Computed values

GGA-PBEsol run on Mn₃Ge (Pm3̄n) finished: N(E) within ~0.2 eV of EF = 1.423 states/eV per atom, spin polarization near EF = 40.58 %, largest on-site spin moment = 0.757 μ_B; vs measured: Mn3Ge (P63/mmc): ordered moment = 2.5 μB (for Mn, roughly, at 100 K, by neutron diffraction, on a powder)
mBJ run on wurtzite AlN (P63mc), +1% uniaxial strain along [0001] finished: hole effective mass mh* harmonically averaged over directions = 0.792 m₀
GGA-PBE run on Ni (nickel) finished: ΘD (elastic) = 483.8 K; vs measured: Debye temperature = 390 K (295 K)
mBJ run on Al₂B₂N₃As (Pmm2), at 2 GPa finished: hole effective mass mh* harmonically averaged over directions = 1.543 m₀
GFN1-xTB (tight binding) run on ordered Sn₀.₇₅Ge₀.₂₅ (P4̄m2), -1.6% biaxial strain in the (001) plane finished: cell volume per atom = 30.7 Å^3/atom
LAK run on ZrHfSi₂O₈ (Immm) finished: CBM effective mass = 0.62 m₀
GGA-PBE run on cubic indium(III) nitride, +2% biaxial strain in the (111) plane finished: cell volume per atom = 16.4 Å^3/atom; vs measured: unstrained InN (P63mc): volume = 15.39 Å³/atom (diffraction)
r²SCAN run on LaYAl2O6 (P-3m1) finished: heat of formation = -3.41 eV atom⁻¹
vdW-DF-cx run on cubic perovskite cesium lead tribromide finished: CBM effective mass = 0.20 m₀
r²SCAN run on VTa₂C₃ (Immm), +1.2% biaxial strain in the (001) plane finished: calculated electronic band gap = 0.00 eV
GGA-PBEsol run on ordered MnGa₀.₇₅Al₀.₂₅ (Pmmm), on the lattice of Ti4Ga3Al finished: N(E) within ~0.2 eV of EF = 0.598 states/eV per atom, spin polarization near EF = -35.77 %, largest on-site spin moment = 2.879 μ_B
PW91 run on L12 Ni₃Ge (remark: doubtful) finished: N(E) within ~0.2 eV of EF = 0.494 states/eV per atom